Task: estimate the DFT-r2SCAN result for Ba1 Cu2 O3 [Cmmm].
Answer: volume 15 Å³ per atom

Q: What does PET-OMat-S (machine-learned potential) give for ordered Ti0.5Zr0.5VN2 [P3m1]?
A: The volume is 12 Å³ per atom.

Task: estimate the DFT-r2SCAN result for Hg4ZnS5 [I-4m2].
Answer: lattice constant a 4.088 Å, lattice constant c 29.45 Å, density 6.938 g/cm³, mean distance to the nearest neighbour 2.502 Å, shortest distance from Hg to its first shell of neighbours 2.558 Å and longest distance from Hg to its first shell of neighbours 2.561 Å

Task: estimate the rev-vdW-DF2 result for Li3HfZr2Se6 [P-31m].
Answer: volume 20 Å³ per atom

Task: estimate the DFT-r2SCAN result for Co2 P2 Rb1 [I4/mmm] (at the lattice parameters of CsCo2P2).
Answer: density of states within about 0.2 eV of the Fermi level 0.482 states/eV per atom

Task: estimate the DFT-PBEsol result for ordered Mg0.75Zn0.25O [P-43m].
Answer: theoretical smallest direct gap 2.680 eV

Task: estimate the DFT-HSE06 result for In1 N7 Sc6 [Immm].
Answer: theoretical band gap 1.4 eV

Q: What does MACE-MPA-0 (machine-learned potential) give for Br1 Lu3 O4 [P4/mmm] (remark: without LO-TO splitting)?
A: The top optical phonon is 536 cm⁻¹.

Task: estimate the DFT-HSE06 result for Al2 Ir6 Zn3 Zr1 [Immm] (under biaxial strain of -0.75% in the (100) plane).
Answer: density of states within about 0.4 eV of the Fermi level 0.175 states/eV per atom, energy relative to the unstrained cell 2.226 meV/atom and mean in-plane stress, positive in tension -3.494 GPa

Q: What does DFT-HSE06 give for ordered AuAlSe1.5S0.5 [P1]?
A: The mean distance from Se to its 4 nearest neighbours is 2.526 Å.

Q: What does DFT-PBEsol give for Au1 Ba1 Sn1 [P6_3/mmc] (under biaxial strain of +1.5% in the (11-20) plane)?
A: The lowest optical phonon at the zone centre (negative if imaginary) is 37.25 cm⁻¹.

Q: What does DFT-HSE06 give for ScGaN2 [P2/m] (+2.4% biaxial strain in the (100) plane)?
A: The longest distance from Ga to its first shell of neighbours is 2.248 Å and the strain normal to the (100) plane is -1.519 %.

Q: What does DFT-PBEsol give for rock-salt ZrC [Fm-3m] (ε = +2% along [111], all other strain components zero)?
A: The density of states within about 0.2 eV of the Fermi level is 0.154 states/eV per atom, the mean Fermi velocity is 5.342 10⁵ m/s, the energy relative to the unstrained cell is 6.919 meV/atom and the uniaxial stress, positive in tension is 8.658 GPa.

Q: What does r²SCAN+D3(BJ) give for Cu4 S4 Zr1 [I-42m] (+1.6% biaxial strain in (110), no Poisson relaxation)?
A: The energy relative to the unstrained cell is 5.410 meV/atom and the mean in-plane stress, positive in tension is 2.886 GPa.

Experiment gives Sb2S3 (Pnma) a = 11.282, b = 3.83, c = 11.225 Å (diffraction, on the paper's own axes). Experiment gives unstrained Sb2S3 (stibnite, Pnma) a density of 4.63 g/cm³ (calculated from X-ray cell).
Task: estimate the HSE06+D3 result for stibnite Sb2S3 [Pnma] (uniaxial [001] strain of +1%).
Answer: lattice constant a 11.51 Å, lattice constant b 3.805 Å, lattice constant c 11.30 Å, density 4.559 g/cm³, mean distance to the nearest neighbour 2.482 Å and shortest distance from Sb to its first shell of neighbours 2.446 Å

Task: estimate the HISS result for Cr1 Ge1 [P2_13] (under biaxial strain of +1.5% in the (001) plane).
Answer: theoretical band gap 0.0 eV